We ran PBE0 on Be2Hg2ZnS5 (I-4m2) and found that its calculated band gap is 2.8 eV.
When In3Ge2Bi2 (C2/m, no. 12) is calculated with DFT-PBEsol, the density is 7.967 g/cm³, the mean distance to the nearest neighbour is 2.771 Å, the lattice constant a is 18.08 Å, the lattice constant b is 4.225 Å, the lattice constant c is 4.963 Å and the β of the conventional cell is 93.67 °.
We ran BLYP on V4WCr (P4/mmm) and found that its density of states within about 0.2 eV of the Fermi level is 1.265 states/eV per atom.
We ran DFT-r2SCAN on ScBiS3 (R3c) (-0.8% uniaxial strain along [1-100]) and found that its lowest optical phonon at the zone centre (negative if imaginary) is 50.80 cm⁻¹.
We ran DFT-r2SCAN on Cs2K2BeSb2 (R-3m, no. 166) and found that its mean electron effective mass is 0.29 m_e.
When Al4P2AsSb (R3m, no. 160) is calculated with PET-OMat-S (machine-learned potential), the shear modulus (Hill average) is 35.15 GPa, the Young's modulus (Hill average) is 89.55 GPa, the elastic constant C11 is 115.3 GPa, the elastic constant C12 is 39.12 GPa, the elastic constant C13 is 37.57 GPa and the elastic constant C33 is 135.9 GPa.
When LuInC3N6 (R3c) is calculated with DFT-HSE06, the calculated band gap is 4.1 eV.
When In3Al2N4As (R3m) (-3% biaxial strain in the (10-10) plane) is calculated with PET-OMat-S (machine-learned potential), the volume is 16 Å³/atom.
We ran DFT (LDA) on MgZr2In (Fm-3m, no. 225) (remark: without LO-TO splitting) and found that its highest zone-center phonon frequency is 252 cm-1.
When MgHg2Se2Te (Cm, no. 8) is calculated with DFT-r2SCAN (remark: without LO-TO splitting), the highest zone-center phonon frequency is 276 cm-1.
We ran r2SCAN+SOC on CsRbCa2Sb2 (P4mm) (on the lattice of CsRbCa2Bi2) and found that its calculated band gap is 1.8 eV.
We ran DFT-r2SCAN on HfTiPd4Al2 (P-6m2, no. 187) and found that its formation energy is -0.8 eV/atom.
When InAg4Sn (C2/m, no. 12) is calculated with GAM (remark: doubtful: it relaxed to a cell whose proportions differ from the given one's by over 8%), the formation energy is 0.0 eV/atom.
When Pt2NiIn (P4/mmm, no. 123) is calculated with DFT-HSE06, the lowest optical phonon at the zone centre (negative if imaginary) is 101.8 cm⁻¹.
When Mg3N2 (R-3c, no. 167) (at 4 GPa) is calculated with vdW-DF-cx, the calculated smallest direct gap is 1.483 eV. Experimentally, Mg3N2 (Ia-3) at ambient pressure has a band gap of 2.8 eV.
We ran SOGGA11 on MgCd2SSe2 (Cmc21) and found that its mean electron effective mass is 0.22 m_e.
When Hf2TiRh (P4/mmm, no. 123) (lattice parameters set to Hf2MnRh values) is calculated with DFT-r2SCAN, the mean distance to the nearest neighbour is 2.747 Å and the mean distance from the Ti site to its 8 nearest neighbours is 2.803 Å.
We ran rVV10 on AsN2F5 (Immm, no. 71) (remark: without LO-TO splitting) and found that its highest zone-center phonon frequency is 2322 cm-1.
We ran DFT-r2SCAN on A15 Cr3Ge ((001) biaxial strain, ε_∥ = -3%, ε_⊥ = 0) (remark: without LO-TO splitting) and found that its highest zone-center phonon frequency is 381 cm-1.
When Mn2N (P6_3/mmc, no. 194) ((0001)-plane biaxial strain: +2.4%) is calculated with TPSS, the density of states within about 0.2 eV of the Fermi level is 0.836 states/eV per atom, the energy relative to the unstrained cell is 18.14 meV/atom and the mean in-plane stress, positive in tension is 13.70 GPa.
We ran SCAN+rVV10 on BiSb3Se6 (Pm) and found that its formation energy is -0.3 eV/atom.
When Ag2LiAsTeSe3 (P1, no. 1) is calculated with DFT-PBEsol, the volume is 24 Å³/atom.
When MnPd2Ga (Fm-3m) is calculated with optB86b-vdW, the net magnetic moment is 1.0 μB/atom.
We ran r2SCAN+D3(BJ)-ATM on In5GaAs3PSb2 (P1) (-1.2% biaxial strain in the (010) plane) and found that its calculated band gap is 0.1 eV.
When PbZn4SSe4 (R3m, no. 160) is calculated with DFT-HSE06, the calculated smallest direct gap is 1.782 eV and the hole mass (harmonic mean over directions) is 0.447 m_e.
We ran DFT-HSE06 on HfSn2PtS8 (C2/m, no. 12) ((100)-plane biaxial strain: +1.5%) and found that its calculated smallest direct gap is 1.759 eV, its energy relative to the unstrained cell is 2.255 meV/atom and its mean in-plane stress, positive in tension is 1.022 GPa.
We ran DFT-r2SCAN on ZrAlC2 (P4/mmm) and found that its formation energy is -0.1 eV/atom.
We ran HSEsol+SOC on SrSF (C2/m, no. 12) and found that its transverse speed of sound in a polycrystal is 2.679 km/s and its elastic Debye temperature is 332.8 K.
When CsBe4P3 (P4/mmm) (+1% uniaxial strain along [100]) is calculated with DFT-r2SCAN (remark: doubtful), the static dielectric constant is 16.
We ran DFT-r2SCAN on WPtAu (P4/nmm, no. 129) (remark: without LO-TO splitting) and found that its highest zone-center phonon frequency is 219 cm-1.
When MnFe2 (Cmcm, no. 63) is calculated with mBEEF, the density of states within about 0.2 eV of the Fermi level is 1.141 states/eV per atom.
We ran DD-r2SCANH on kesterite Ag2ZnGeS4 (I-4, no. 82) and found that its calculated band gap is 2.5 eV. As measured, Ag2ZnGeS4 (tetragonal, I-42m) has a band gap of 2.5 eV.